First-principles data

According to HSE06 with spin-orbit coupling, HgAlSbTe in Pmm2 has a HSE06 linear spin-splitting constant α_CBM of 0.97 eV Å, a HSE06-calculated overall uniaxial share of spin polarisation at the conduction band edge of 89 %, a direct–fundamental bandgap difference ΔE_g in HSE06 with SOC of 0.00 eV, an overall uniaxial spin fraction at the valence band maximum in HSE06 of 89 %, a HSE06 VBM valley splitting of 0.000 meV and a proportion of Rashba-type spin texture at the CB edge calculated with HSE06 of 18 %. According to DFT (r2SCAN), the (210) surface of Ni2FeO4 in Fd-3m has a surface energy γ of 1.60 J/m². At the r2SCAN+D4 level, hexagonal tungsten disilicide in P63/mmc shows a magnetic moment per atom of 0.00 μB/atom. At the r2SCAN+rVV10 level, monoclinic Ag3Al5Se9 in P21/c shows an average volume per atom of 24.2 Å³/atom. According to G₀W₀@r2SCAN, rhombohedral Sn2AsTe in R-3m has a G0W0 electron lifetime at 2 eV of 15.6 fs, a G0W0 electron inelastic mean free path at 2 eV of 17.9 nm, a G0W0 electron inelastic mean free path at 5 eV of 2.5 nm, a G0W0 quasiparticle lifetime of holes 2 eV below the Fermi level of 7.8 fs and a hot-hole inelastic mean free path λ_h at 2 eV from one-shot GW of 7.2 nm. According to DFT (r2SCAN), the (331) facet of cubic NiCuAl2 in Fm-3m (spin-paired calculation) has an E_vac − E_F of 4.58 eV. At the r2SCAN, for the best-conducting or the mean polarisation level, tetragonal SrY2B15H2 in I4/mmm shows a lowest plasmon energy (best-conducting or mean polarization) of 1.74 eV. According to r2SCAN+U, NiAu2O4 in I4/mmm has a ΔE_f of -0.37 eV/atom. In experiments on Li3TaO4 (C2/c), the smallest direct gap is 4.85 eV (diffuse reflectance). According to hybrid DFT (HSE06), beta-lithium orthotantalate has a calculated energy gap of 6.24 eV. At the hybrid DFT (HSE06) level, monoclinic La2MnHfO6 in P21/c (temperature: 300) (remark: without scattering by spins) shows a largest principal value of the lattice thermal conductivity tensor at room temperature (HSE06, phonon BTE) of 2.98 W/(m K), an isotopically pure mean κ_L at room temperature (HSE06, BTE) of 2.69 W/(m K), a HSE06 lattice thermal conductivity in the a direction at room temperature from the phonon BTE of 2.96 W/(m K), a b-axis lattice thermal conductivity at room temperature (HSE06, phonon BTE) of 2.57 W/(m K) and a lattice thermal conductivity along the c axis at room temperature (BTE, HSE06) of 2.54 W/(m K). According to DFT (r2SCAN), tetragonal CaBiSiS4 in P4/nnc has a ΔE_f of -0.98 eV/atom. According to the bands' velocities (r2SCAN, with PBEsol's spin-orbit correction), Ta2Mo4C3N3 in P-62m (spin-orbit: if heavy) has a Drude plasma energy at the r2SCAN level, with any correction for the spin-orbit interaction of 2.92 eV.